Simulation summary

monoclinic Na₃Ag₂AuF₆ in #12, +1.6% biaxial strain parallel to (001); PBEsol (remark: without LO-TO splitting); highest optical phonon frequency at Γ: 519 1/cm
hexagonal SiO₂ in #182, shear strain of +3.38% between the [112̄0] and [11̄00] directions; WC; calculated minimum direct band gap: 5.860 eV; vs observed: unstrained SiO2 (P42/mnm): optical gap = 8.75 eV (single crystal, 290 K, optical absorption threshold)
monoclinic Cu₂AlGaCl₈ in #5; SOGGA; average electron effective mass: 0.54 m₀
monoclinic ZnHgSe₂ in #8; PET-OMat-S+D3(BJ) (machine-learned potential); polycrystalline transverse sound velocity: 1.625 km s⁻¹; θ_D from elastic constants: 183.8 K
rhombohedral Cs₂Na₂HgAs₂ in #166; LAK; calculated minimum direct band gap: 0.978 eV
YZn3Ni2 in Cmmm; HSE06; mean density of states in a window of roughly ±0.2 eV centred on E_F: 0.453 states/eV per atom; G_Hill: 45.44 GPa; VRH-averaged elastic modulus E: 119.2 GPa; Poisson's ratio from the Hill-averaged bulk and shear moduli: 0.311; isotropic aggregate V_P: 4.798 km s⁻¹; polycrystalline transverse sound velocity: 2.513 km s⁻¹
PbZnO2 in Pnma, at 8 GPa; vdW-DF; calculated band gap: 1.7 eV
rhombohedral GaAlNAs in #160, shear strain of +1.2% between the [0001] and [112̄0] directions; r²SCAN (remark: doubtful); room-temperature resistivity: 72 uOhm cm
orthorhombic In₅AsSb₄ in #44; PBEsol; calculated band gap: 0.0 eV
rhombohedral Mg₂STe in #160; LDA; mean atomic volume: 27 Å³ per atom
monoclinic B₂BrI₅ in #6, P = 4 GPa; optB88-vdW; calculated band gap: 1.9 eV
tetragonal Li₂Be₂PBi in #99; PET-OMat-S (machine-learned potential); formation enthalpy: -0.2 eV per atom
tetragonal TiHfO₄ in #88; MS1; mean atomic volume: 11 Å³ per atom
Sr2Ag in Pnnm, at 4 GPa; HSE06; mean atomic volume: 37 Å³ per atom
Na2AsInTe4 in P2/m; r²SCAN (remark: doubtful); harmonic mean of the directional hole effective masses: 0.425 m₀
SnPtTe4 in Imma; PET-OMAD-S (machine-learned potential); mean atomic volume: 29 Å³ per atom